According to GGA-PBEsol, Pd₃Nb₂Se₈ (Pbam) (remark: doubtful) has a hole mass (harmonic mean over directions) of 0.797 m_e.
At the GGA-PBEsol level, face-centered cubic Rh shows an elastic constant C44 of 215.4 GPa. Experimentally, it has a C44 of 184.1 GPa (single crystal, 300 K).
According to vdW-DF-cx, cubic perovskite KNiF₃ (Pm-3m) (-1.5% biaxial strain in the (001) plane) has a net magnetic moment of 0.00 μB/atom.
At the LDA level, TaN (P-62m) (+3% biaxial strain in the (0001) plane) (remark: doubtful: the k-mesh, or the interpolation on it, may be too coarse) shows a density of states within about 0.2 eV of the Fermi level of 0.104 states/eV per atom.
According to HSE06@PBE, SnHfSiO₆ (P2) has a calculated band gap of 5.44 eV.
At the GGA-PBEsol level, ZrGeSi₂O₈ (C2) shows a volume of 17.2 Å³/atom.
At the MACE-MPA-0 (machine-learned potential) level, SnPbGe₂ (P-4m2) (-1.5% biaxial strain in the (110) plane) shows an energy relative to the unstrained cell of 1.833 meV/atom and a mean in-plane stress, positive in tension of -0.655 GPa.
At the MS2 level, Ta3SiC4 (P-43m) (remark: doubtful: it includes the strain energy of another functional's geometry) shows a formation energy of 0.20 eV/atom.
According to r²SCAN, ordered Ba₁.₅Sr₀.₅SnO₄ (Amm2) has a volume of 16.1 Å³/atom.
According to PET-MAD-S 1.6 (machine-learned potential), LuH₃O₃ (P6₃) (+1.5% biaxial strain in the (11-20) plane) has an energy relative to the unstrained cell of 1.889 meV/atom and a mean in-plane stress, positive in tension of 2.470 GPa.
At the AM05 level, thortveitite-type In₂Si₂O₇ shows a mean electron effective mass of 0.35 m_e.
According to r²SCAN, ordered Ga₀.₂₅Al₀.₇₅As₀.₇₅P₀.₂₅ (R3m) has an elastic Debye temperature of 414.4 K.
At the GGA-PBEsol level, nitratine (NaNO₃) (R-3c) (at 8 GPa) shows a lattice constant a of 4.973 Å, a lattice constant c of 14.52 Å, a density of 2.723 g/cm³, a mean distance to the nearest neighbour of 1.452 Å, a shortest distance from O to its first shell of neighbours of 1.254 Å and a longest distance from O to its first shell of neighbours of 1.254 Å. As measured, NaNO3 (R-3c) at ambient pressure has a = 5.07, c = 16.822 Å and a density of 2.27 g/cm³ (293 K).
According to HSE06@PBE, cubic BaZrO₃ has a calculated band gap of 5.06 eV. When it is measured, the band gap is 5.0 eV (perovskite, powder, optical spectroscopy).
According to PBE+D3(BJ), ordered GaSe₀.₇₅S₀.₂₅ (P3m1) has a shear modulus (Hill average) of 19.96 GPa, a Young's modulus (Hill average) of 49.55 GPa, an elastic constant C11 of 96.01 GPa, an elastic constant C12 of 26.30 GPa and an elastic constant C13 of 10.88 GPa.
According to GGA-PBEsol, Ta₂MoCd (Fm-3m) (remark: doubtful) has a density of states at the Fermi level of 0.202 states/eV per atom and a mean Fermi velocity of 2.372 10⁵ m/s.
According to GGA-PBE, WMoS3Se (Cm) (-0.75% biaxial strain in the (100) plane) has a hole mass (harmonic mean over directions) of 0.824 m_e.
At the LDA level, MoVSe₄ (P-6m2) shows a net magnetic moment of 0.10 μB/atom.
At the GGA-PBEsol level, Hf₅Pt₃Si₈ (Pm) shows a density of states within about 0.4 eV of the Fermi level of 0.370 states/eV per atom.
According to GGA-PBE, cotunnite-type CaH₂ (-0.8% biaxial strain in the (010) plane) (remark: doubtful: the result may have an error that comes from the set-up or the analysis) has a mean electron effective mass of 0.75 m_e.
At the GGA-PBE level, Y₄Sb₂Te₃ (P-43m) shows a volume of 41.1 Å³/atom.
At the PET-OMAD-S (machine-learned potential) level, LuPdGa₂ (Cmmm) (remark: doubtful: it relaxed to a cell whose proportions differ from the given one's by over 8%; without LO-TO splitting) shows a highest zone-center phonon frequency of 259 cm-1.
At the GGA-PBE level, TiMo (Cmmm) shows a volume of 15.9 Å³/atom.
At the LAK level, SrSbP (P4/nmm) (+1.6% biaxial strain in the (001) plane) shows an energy relative to the unstrained cell of 5.081 meV/atom and a mean in-plane stress, positive in tension of 1.716 GPa.
According to PBE+U, Ca₂TiVO₆ (P-1) has a net magnetic moment of 0.00 μB/atom.
At the WC level, Pb₂ZrSnO₆ (P4/mmm) shows a calculated smallest direct gap of 2.270 eV.
According to SevenNet-0 (machine-learned potential), LiInF₂ (P4/mmm) has a bulk modulus of 32 GPa.
According to GGA-PBE, B3 BeS (-3% uniaxial strain along [001], other dimensions held) (remark: without LO-TO splitting) has a highest zone-center phonon frequency of 581 cm-1.
According to HSE06@PBE, SiGe₂N₄ (P2₁/m) (at 12 GPa) has a calculated band gap of 5.04 eV.
At the GGA-PBE level, NaSb (Fd-3m) shows a lowest optical phonon at the zone centre (negative if imaginary) of -117.7 cm⁻¹.
According to LDA, SnSeTe (P3m1) (on the lattice of PtSeTe) has a calculated band gap of 0.00 eV.
At the PET-OMat-S (machine-learned potential) level, Al₃Sn (I4/mmm) shows a formation energy of 0.13 eV/atom.